Simulation summary

Pb$_2$CdSnTe$_4$ (P4mm) (-2.4% equibiaxial strain in (110)) was studied in DFT (PBEsol) (remark: without LO-TO splitting), where its highest phonon wavenumber at q = 0 (without LO–TO splitting) equals 135 cm^-1.
Within PET-MAD-S 1.6+D3(BJ) (machine-learned potential), MgCdSi$_2$As$_4$ (I$\bar{4}$) is found to have an average volume per atom of 23 A^3/atom.
Within vdW-DF-cx+U, LiFeHf$_2$O$_6$ (R3) (same cell size and shape as LiFeTi$_2$O$_6$) is found to have a largest local magnetic moment (spin contribution) of 4.293 Bohr magnetons.
Within DFT (LDA), CaAg$_2$S$_2$ (P$\bar{3}$m1) (remark: doubtful: it includes the strain energy of another functional's geometry) is found to have a formation energy per atom of -1.0 eV/atom.
Within HISS, AgSbF$_6$ (R$\bar{3}$) (12 GPa) is found to have a calculated band-gap energy of 4.9 eV.
Within DFT (r2SCAN), TaNb$_2$Ga (P4/mmm) is found to have a DOS within ~0.2 eV of E$_F$ of 0.472 states/eV per atom, an average Fermi velocity of 3.817 10⁵ m/s, a direction-averaged ω$_p$ of 3.764 eV, an intraband plasma frequency ω$_p$ (E ∥ ab) of 3.523 eV, a c-axis Drude plasma frequency of 4.204 eV and a direction-averaged ρλ of 17.55 10⁻¹⁶ Ω m².
Within hybrid DFT (HSE06), HfTi$_2$GeC$_4$ (P3m1) (same cell size and shape as HfTi$_2$SiC$_4$) is found to have a calculated smallest direct gap of 1.655 eV.
Within HISS, TiVS$_4$ (P2/m) is found to have a largest local magnetic moment (spin contribution) of 1.071 Bohr magnetons.
Within DFT (r2SCAN), ZrTi$_3$Ag$_4$ (P4mm) is found to have a formation energy per atom of 0.0 eV/atom.
SrAuO2 (P4/mmm) was studied in DFT (PBEsol), where its DOS within ~0.2 eV of E$_F$ equals 0.118 states/eV per atom, its polycrystalline shear modulus in the Voigt-Reuss-Hill approximation equals 49.17 GPa, its Hill Young's modulus E$_H$ equals 128.7 GPa, its elastic stiffness coefficient c$_{11}$ equals 301.1 GPa, its elastic stiffness coefficient c$_{12}$ equals 139.7 GPa and its elastic stiffness coefficient c$_{13}$ equals 32.38 GPa.
MgAgAs-type TiPtGe (uniaxially strained by +1% along [111]) was studied in hybrid DFT (HSE06), where its calculated smallest direct gap equals 2.519 eV.
WRu$_3$Al$_2$ (P4/mmm) (+2% equibiaxial strain in (100)) was studied in optB88-vdW, where its lowest optical-branch frequency at the BZ center (negative for an imaginary mode) equals 97.69 cm^-1.
Within PET-OMat-S (machine-learned potential), Sc$_2$MoGa$_5$ (I4mm) (remark: without LO-TO splitting) is found to have a highest phonon wavenumber at q = 0 (without LO–TO splitting) of 286 cm^-1.
Within SevenNet-0 (machine-learned potential), Ni$_4$NbV$_3$ (I4/mmm) (remark: without LO-TO splitting) is found to have a highest phonon wavenumber at q = 0 (without LO–TO splitting) of 262 cm^-1.
AlBAs2 (P-4m2) was studied in hybrid DFT (HSE06), where its calculated band-gap energy equals 1.2 eV.
CaAl$_2$S$_4$ (I422) (same cell size and shape as SrAl$_2$S$_4$) was studied in DFT (r2SCAN), where its average nearest-neighbor distance equals 2.393 Å and its average distance from the Ca site to its 8 nearest neighbors equals 3.171 Å.
Ti4S7O (P1) was studied in MS1 (remark: doubtful: it includes the strain energy of another functional's geometry), where its formation energy per atom equals -1.4 eV/atom.
Experiment gives unstrained FeSi2 (P4/mmm) a volume of 12.47 Å³/atom (diffraction). Within DFT (r2SCAN), α-FeSi$_2$ (uniaxially strained by -2% along [001]) is found to have an average volume per atom of 12 A^3/atom.
Within r²SCAN0, CdAl$_4$As$_4$S (R3m) (+0.75% equibiaxial strain in (0001)) is found to have a calculated smallest direct gap of 3.338 eV.
Measurements on GaAs0.6P0.4 (alloy, F-43m) find a band gap of 1.91 eV (300 K). Ga$_5$P$_2$As$_3$ (I$\bar{4}$m2) was studied in hybrid DFT (HSE06), where its calculated band-gap energy equals 1.9 eV.
Within DFT (PBEsol), TiTa$_2$W (P4/mmm) is found to have an average volume per atom of 17 A^3/atom.
Within MACE-MPA-0 (machine-learned potential), MgCdZn$_5$Te$_7$ (R3m) (remark: without LO-TO splitting) is found to have a highest phonon wavenumber at q = 0 (without LO–TO splitting) of 254 cm^-1.
LiAgZnGeTe4 (I-4) was studied in DFT (PBEsol), where its formation energy per atom equals -0.3 eV/atom.
SrAg$_2$Se$_2$ (R$\bar{3}$m) was studied in DFT (PBEsol), where its average volume per atom equals 23 A^3/atom.
Within mBEEF, RbLi2SbBr6 (R-3) (+1.6% biaxial strain in the (0001) plane, other dimensions held) is found to have an E$_{strained}$ − E$_{unstrained}$ of 3.575 meV/atom and an average of the two in-plane principal stresses (tension taken as positive) of 0.869 GPa.
NaTlSSe (I212121) was studied in evGW@r²SCAN, where its calculated band-gap energy equals 2.3 eV.
Within DFT (r2SCAN), CV2 (P-3m1) (+3.6% shear strain between [0001] and [1-100]) is found to have a lowest optical-branch frequency at the BZ center (negative for an imaginary mode) of 193.8 cm^-1.
Within AM05+SOC, ZrZnCu (P$\bar{6}$m2) is found to have a calculated band-gap energy of 0.0 eV.
LiThNTe (R$\bar{3}$m) was studied in DFT (PBEsol), where its average volume per atom equals 21 A^3/atom.
Within HLE17, BaPb$_2$O$_3$ (Immm) is found to have a hole effective mass m$_h$* harmonically averaged over directions of 0.525 m_e.
Measurements on Al0.75Ga0.25N (alloy, wurtzite, P63mc) find a band gap of 5.25 eV (film, 300 K, deep-UV photoluminescence). GaAl$_3$N$_4$ (C2/m) (8 GPa) was studied in DFT (r2SCAN), where its calculated band-gap energy equals 4.2 eV.
V$_3$GeS$_8$ (Immm) was studied in r²SCAN+SOC, where its DOS within ~0.4 eV of E$_F$ equals 0.393 states/eV per atom, its largest local magnetic moment (spin contribution) equals 1.536 Bohr magnetons and its maximum on-site orbital magnetic moment (absolute value) equals 0.023 Bohr magnetons.